Q: What does DFT (r2SCAN) give for In2Ga2Al3N7 (Cm, no. 8)?
A: The mean atomic volume is 12.0 A^3/atom.

Task: estimate the EAM (force field) result for AgAl7 (R-3m, no. 166).
Answer: mean atomic volume 16.6 A^3/atom

Task: estimate the SCAN+rVV10 result for rock-salt HgTe (Fm-3m, no. 225).
Answer: mean atomic volume 26.8 A^3/atom
Experimentally, HgTe (F-43m) has a volume of 33.70 Å³/atom (diffraction).

Task: estimate the SevenNet-l3i5 (machine-learned potential) result for Tl2NiBr4 (P4/mmm, no. 123).
Answer: mean atomic volume 36.9 A^3/atom